DFT results

We ran r²SCANh on ordered Cd0.5Zn0.5Te (space group I-42d) and found that its mean atomic volume is 32 Å^3/atom.
We ran r²SCAN+rVV10 on C4H4O3N2 (space group P212121) and found that its bulk modulus K is 15 GPa.
When Ba2TiO4 (dibarium titanate) (space group I4/mmm) (ion: Cu, by: interstitial, directions: 1) is calculated with HSE06 (on a learned potential's structures, which DFT didn't relax again where its forces were small, with any size correction from that potential's own relaxations, and in HSE06's lattice), the HSE06 migration barrier of interstitial Cu along the lowest-energy path is 0.435 eV.
When YNi2Al3 (space group Cmcm) is calculated with r2SCAN, the mean atomic volume is 16 Å^3/atom.
We ran r2SCAN on Fe2Co3Al (space group Cmmm) and found that its maximum atomic magnetic moment μ_max is 3.02 μ_B, its magnetization is 1.70 T, its magnitude of the spin polarisation of the Fermi-level density of states is 97 % and its magnetic energy difference ΔE = E_other − EFM (lowest-energy other order) is 177 meV per magnetic atom.
Measurements on RuB (P-6m2) find a bulk modulus of 261 GPa (powder). We ran r²SCAN+rVV10 on RuB (ruthenium monoboride) (space group P-6m2) and found that its bulk modulus K is 331 GPa.
We ran r2SCAN on PrCo2Ge2 (space group I4/mmm) (remark: 4f moments left out) and found that its maximum atomic magnetic moment μ_max is 1.12 μ_B, its magnetization is 0.00 T, its magnitude of the spin polarisation of the Fermi-level density of states is 0.00 % and its magnetic energy difference ΔE = E_other − EFM (lowest-energy other order) is -30 meV per magnetic atom.
We ran PBEsol on dilute-limit Ga incorporation in B20 chromium monogermanide (space group P213) and found that its solution energy of Ga relative to its pure element is 0.32 eV, its E_sol(Ga) at the solubility limit is 0.46 eV, its ΔV per Ga atom is 0.0 Å^3 and its heat of solution at saturation minus that from the element is 0.14 eV.
We ran r2SCAN on a neutral vacant O site in La3Re2O10 (space group C2/m) (O-rich regime) and found that its energy of formation is 3.1 eV.
When BaZn2O3 (space group Immm) is calculated with HISS, the calculated Eg (HISS) is 3.98 eV and the calculated HISS minimum direct gap minus fundamental gap is 0.62 eV.
We ran r²SCAN+U on Dy2FeN3 (space group Immm) and found that its mean atomic volume is 13 Å^3/atom.
We ran r2SCAN on moganite (silicon(IV) oxide) (space group C2/c) and found that its ε_STH − ε_VBM is 1.99 eV and its energy gain upon hole self-trapping is 0.709 eV.
When Ca8Pd8Zn8H (space group Cm) (spin-unpolarized) is calculated with r2SCAN, the mean atomic volume is 19 Å^3/atom.
When Cu2HgSnTe4 (space group I-42m) is calculated with r2SCAN, the net spin moment is 0.0 μB/atom.
When Fe9Ir3B4 (space group Pm) is calculated with r2SCAN, the formation energy from the elements is -0.2 eV per atom.
When β-LiAsSe2(010) (atoms: as cut) is calculated with band alignment in G0W0 (on r²SCAN's bands), the quasiparticle ionisation energy (IE) from G_0W_0 is 5.45 eV and the EA (G0W0) is 4.49 eV.
We ran r2SCAN on Nb2B (space group I4/mcm) and found that its bulk modulus K is 229 GPa.
We ran r2SCAN on the (210) surface of Heusler Co2MnSb (space group Fm-3m) and found that its surface energy γ is 1.8 J/m².
We ran r²SCAN+U on Cs3SrCu4(SO4)8 (space group P1) and found that its shear modulus is 18 GPa and its Young modulus is 47 GPa.
When AgAlSnTe4 (space group I-4) is calculated with HSE06+D3, the calculated min. direct gap is 1.73 eV, the calculated band-gap energy (incl. SOC) is 0.78 eV, the mass per unit volume is 5.81 g/cm^3 and the formation energy with respect to competing phases is 27 meV/atom.
When Ba3RhZn3 (space group C2/m) is calculated with r2SCAN, the mean atomic volume is 30 Å^3/atom.
We ran r²SCAN+rVV10 on YAg3P2S8 (space group C2/c) and found that its bulk modulus K is 44 GPa.
We ran r²SCANh on ZrTe7Se8O32 (space group P1) and found that its mean atomic volume is 15 Å^3/atom.
We ran r2SCAN on Cu2ZnSiS4 (space group Pmn21) and found that its electron density-of-states effective mass is 0.27 mₑ, its hole DOS mass is 1.38 mₑ, its smallest vertical gap to the next band up among states near the conduction band edge is 0.35 eV, its minimum directional electron effective mass is 0.21 mₑ, its electron effective mass in the heaviest direction is 0.36 mₑ and its energy of the lowest opposite-spin conduction state above the conduction band minimum is 0.00 eV.